1. hexagonal K5AgTe3 (P-62m), at 0.5 GPa: PBEsol average volume per atom 40.1 A^3/atom
2. orthorhombic HNiO2 (Cmcm): r2SCAN average volume per atom 7.7 A^3/atom
3. cubic CrFeCoSi (F-43m): LDA (remark: doubtful) average volume per atom 10.5 A^3/atom
4. Ta2Nb3C2N3 (Amm2): r2SCAN average volume per atom 11.1 A^3/atom
5. Ba3HfZr2O9 (P4/mmm): PBE average volume per atom 15.0 A^3/atom
6. NaLiAs2Se4 (Cm): PBEsol average volume per atom 22.4 A^3/atom
7. SrFe2PbO6 (P4/mmm), at 2 GPa: LDA average volume per atom 10.6 A^3/atom
8. rock-salt SnSb (Fm-3m), -2% [111] uniaxial strain: PBE average volume per atom 29.4 A^3/atom [experimental value: unstrained SnSb (Fm-3m): volume = 28.79 Å³/atom (diffraction)]
9. Sn6S3Se2Te (P4/mmm): PBE average volume per atom 27.4 A^3/atom
10. orthorhombic ordered Sn0.75Si0.25O2 (Cmmm), +1% [001] uniaxial strain: PBE average volume per atom 11.4 A^3/atom
11. rhombohedral NaNbO3 (R3m): PBE average volume per atom 12.8 A^3/atom [experimental value: NaNbO3 (Pbcm): volume = 11.88 Å³/atom (diffraction)]
12. orthorhombic Li2BiSbO4 (Pmma): PBE average volume per atom 13.7 A^3/atom
13. TiNb3Ru8Al4 (R-3m), +2.4% biaxial strain in the (0001) plane: PBE average volume per atom 15.2 A^3/atom
14. orthorhombic TiSi2O6 (C222): optB88-vdW average volume per atom 15.7 A^3/atom
15. δ-MoN (P6_3mc), -3% [0001] uniaxial strain: PET-OMAD-S (machine-learned potential) average volume per atom 9.7 A^3/atom [experimental value: unstrained MoN (P63mc): volume = 10.01 Å³/atom (diffraction)]
16. rhombohedral ordered Mg0.5Zn0.5O (R-3m), under biaxial strain of -0.8% in the (0001) plane: PET-OMAD-S (machine-learned potential) average volume per atom 9.4 A^3/atom
17. hexagonal Ti3Co3GeSi2 (P-6): AM05 average volume per atom 12.8 A^3/atom
18. monoclinic WMoS2Se2 (Cm), under biaxial strain of +1% in the (100) plane: PET-MAD-S 1.6+D3(BJ) (machine-learned potential) average volume per atom 19.6 A^3/atom
19. tetragonal Mg2CdZnSe4 (P4/mmm): SevenNet-0 (machine-learned potential) average volume per atom 21.5 A^3/atom
20. simple cubic Bi (Pm-3m): rSCAN average volume per atom 34.7 A^3/atom [experimental value: Bi (R-3m): volume = 35.07 Å³/atom (78 K, diffraction)]
21. tetragonal Sr2ZrRuO6 (I4/m), under biaxial strain of -4.5% in the (001) plane: PBEsol average volume per atom 12.1 A^3/atom
22. cubic CdZnIn4O8 (F-43m): PBEsol average volume per atom 13.5 A^3/atom
23. HfWZr2Si4 (Pm): PET-OMat-S (machine-learned potential) average volume per atom 16.6 A^3/atom
24. orthorhombic In2GaAs3 (Cmc2_1): PET-OMat-S+D3(BJ) (machine-learned potential) average volume per atom 26.6 A^3/atom
25. orthorhombic BaPbTi2O6 (Amm2): PBEsol average volume per atom 12.6 A^3/atom
26. YH2F (P4/mmm), at 6 GPa: PET-MAD-S 1.6 (machine-learned potential) average volume per atom 17.6 A^3/atom
27. orthorhombic Si2N2O (Cmc2_1), under biaxial strain of +1% in the (001) plane: PBEsol average volume per atom 12.2 A^3/atom [experimental value: unstrained Si2N2O (Cmc21): volume = 11.82 Å³/atom (diffraction)]
28. monoclinic CdMnTe2 (Cm), +3.6% [010] uniaxial strain: MACE-MPA-0 (machine-learned potential) average volume per atom 35.2 A^3/atom
29. cubic SrMg (Pm-3m), at 1 GPa: PBE average volume per atom 35.0 A^3/atom
30. orthorhombic CrNbS4 (Cmmm), under biaxial strain of -2.25% in the (001) plane: PET-OMat-S (machine-learned potential) average volume per atom 18.8 A^3/atom
31. B27 YCu: MACE-MPA-0 (machine-learned potential) average volume per atom 21.9 A^3/atom
32. monoclinic Cu2InAlO4 (C2/m), under biaxial strain of -0.5% in the (001) plane: PBEsol average volume per atom 11.7 A^3/atom